Calculated properties

formula  symmetry  case  method  formation energy per atom [eV/atom]  measured
Sc4Si7  P-6m2, hexagonal  -  DFT-PBEsol  -0.67  -
AgIn2MoS2  P-6m2, hexagonal  -  r2SCAN+rVV10  -0.42  -
Fe3PdAs8  P2/m  -  DFT-r2SCAN  -0.18  -
ErIrH6  R-3m, rhombohedral  -  DFT-r2SCAN  -0.51  -
LiZnGe  Pnma, orthorhombic  no spin  DFT-r2SCAN  -0.21  -
Ba2AgBi  Fm-3m, cubic  -  DFT-r2SCAN  -0.79  -
MnRhZr2Te2  P-4m2, tetragonal  -  r2SCAN+rVV10  -0.68  -
TiNb3Te3I5  Cm, monoclinic  -  r2SCAN+rVV10  -0.69  -
CuMoO4  P21/c, monoclinic  -  r2SCAN+U  -1.50  CuMoO4 (P-1): formation enthalpy = -225 kcal/mol, or -1.63 eV/atom (298 K)
CuInS2  P2/m, monoclinic  -  DFT-r2SCAN  -0.59  CuInS2 (I-42d): formation enthalpy = -222 kJ/mol, or -0.574 eV per atom (give or take 0.034, from 902 to 1,110 K, by Knudsen-cell mass spectrometry)
Mg2RuPdIn2  P42/nnm, tetragonal  -  DFT-r2SCAN  -0.37  -
2H-AlP  -  -  DFT-r2SCAN  -0.74  AlP (F-43m): formation enthalpy = -166.5 kJ/mol (single crystal, 298 K)
SiTe2  Fdd2  -  DFT-r2SCAN  -0.09  -
KBaBiHgO6  F-43m, cubic  -  DFT-r2SCAN  -1.18  -
ZnBe3Te4  I212121  -  DFT-r2SCAN  -0.48  -
Tb2MnVO8  I-4m2, tetragonal  -  DFT-r2SCAN  -2.99  -
K3NaO  Cmcm, orthorhombic  -  DFT-r2SCAN  -0.69  -
LiNbMoO6  R3, rhombohedral  -  r2SCANh  -2.39  -
LiAlW2O8  Cm, monoclinic  -  r2SCAN+U  -2.48  -
Sc2AlN  P63/mmc, hexagonal  -  DFT-r2SCAN  -1.24  -
KNaMg2F6  Fm-3m  -  r2SCAN+rVV10  -3.56  -
ordered Sn0.5Si0.5Se2  I-42m, tetragonal  -  r2SCAN+rVV10  -0.42  -
CaZnSbBr  P-3m1, trigonal  -  DFT-r2SCAN  -1.21  -
TaNbNi8  P4/m  -  DFT-r2SCAN  -0.20  -
Cs3CuO3  P21/c, monoclinic  -  r2SCAN+U  -1.14  -
KNa4Ca4(AsO4)4F  I-4, tetragonal  -  DFT-r2SCAN  -2.33  -
LaAl2Si2  P-3m1, trigonal  -  DFT-PBEsol  -0.42  -
Ga3GeO6  Ia-3, cubic  -  DFT-r2SCAN  -1.75  -
Nd2Cd6O9  P-31m, trigonal  -  DFT-r2SCAN  -1.83  -
ZrOSe  P213, cubic  -  DFT-r2SCAN  -2.63  -
TiO2-II  Pbcn, orthorhombic  -  r2SCAN+rVV10  -3.38  TiO2 (rutile, P42/mnm): formation enthalpy = -945 kJ/mol (298 K)
TiNBr  P4/nmm, tetragonal  -  r2SCAN+rVV10  -1.58  -